DFT results

PBEsol gives delta′-NbN (P6₃/mmc, no. 194) (-1.5% uniaxial strain parallel to [1-100]) a volume of 10.4 Å³ per atom. Experimentally, unstrained NbN (P63/mmc) has a volume of 10.55 Å³/atom (diffraction). r2SCAN predicts that AgGaSe2 (P-4m2) (+1.6% uniaxial strain along [110]) has a volume of 24.9 Å³ per atom. In the lab, unstrained AgGaSe2 (I-42d) shows a volume of 24.26 Å³/atom (diffraction).